Computed values

r²SCAN, at 300 K with vibrations gives tetragonal BeSiN₂ (P4̄m2) a mean atomic volume at T = 300 K (r²SCAN, lattice vibrations included) of 8.37 Å³ per atom. In experiments on BeSiN2 (Pna21), the volume is 8.36 Å³/atom (diffraction).